First-principles data

| Formula | Symmetry | Case | Functional | Remark | Result | experiment |
|---|---|---|---|---|---|---|
| Bi2ScS4Br | C2/m, #12 | neutral antisite S on the Br sublattice, 48-atom cell | HSE06 | - | calculated widest band gap in the vicinity of the Fermi level 1.442 eV; calculated ε(lowest unoccupied) − ε(highest occupied) 1.442 eV; net μ_spin per cell 1 Bohr magnetons | - |
| Ag2InGaTe4 | I-42m | neutral Te vacancy, 32-atom cell | HSE06 | - | calculated widest band gap in the vicinity of the Fermi level 0.807 eV; calculated ε(lowest unoccupied) − ε(highest occupied) 0.807 eV | AgGa0.5In0.5Te2 (alloy, I-42d): band gap 1.12 eV (film, 295 K, optical absorption edge) |
| CsPdCl3 | Ibam | Au substituting for Pd, 1 in 8 | B3LYP | doubtful | calculated widest band gap in the vicinity of the Fermi level 2.168 eV | - |
| HgTlAsS3 | Cmce, #64 | Ga-on-Hg substitution, 1 in 4 | PBEsol | - | calculated widest band gap in the vicinity of the Fermi level 0.820 eV; calculated ε(lowest unoccupied) − ε(highest occupied) 0.000 eV | - |